crystal, space group, case, functional, remark, result, measured
Ta2NbGe6, C222, -, PW91, doubtful: it includes the strain energy of another functional's geometry, excess enthalpy over a mechanical mixture of P6222 TaGe2 and P6222 NbGe2 -0.803 meV/atom, -
ordered InSe0.75S0.25, C2/m, "2D sheet, 1L nanosheet", PBE+D3(BJ), doubtful, electron affinity (EA) 4.32 eV, -
TiNiSi4, R-3m, "Vac_Si× (7-fold site), 24-atom supercell, elemental reference states", DFT-PBEsol, -, formation energy 1.80 eV, -
TiW, P21/m, "(100) surface, 10.9 Å film", DFT-PBE, -, calculated bandgap energy 0.00 eV, -
Ta2TiGe2Si4, C222, -, optB88-vdW, -, formation enthalpy -0.32 eV atom⁻¹, -
IrNi7Ge2Si6, Pm, "neutral Si-on-Ge antisite (next to 1 Ir, 5 Ni and 2 Si), 32-atom cell, from the pure elements", DFT-PBE, -, formation energy -0.50 eV, -
Ta2Co(101) surface, I4/mcm, 9.5 Å slab, DFT (LDA), -, density of states within about 0.2 eV of the Fermi energy 1.053 states/eV per atom, -
monoclinic Ga2O3(100) surface, -, 17.9 Å slab, DFT-PBEsol, -, electron affinity (EA) 4.86 eV, "electron affinity = 4 eV (single crystal, (100) face, photoemission spectroscopy)"
SnSSe, P3m1, "2D sheet, 2 ML", LAK, -, effective mass of electrons 0.37 m_0, -
CaMgC4(010) surface, Cm, 3.7 Å slab, PBEsol+D3, -, calculated direct band gap 3.236 eV, -
ordered Zn0.5Cd0.5Te, P-4m2, -, DFT (LDA), -, bulk modulus 50 GPa, -
LiGaO2, I41/amd, "(001) surface, 10.7 Å film", DFT (LDA), -, calculated direct band gap 2.150 eV, bulk LiGaO2 (Pna21): band gap = 5.2 eV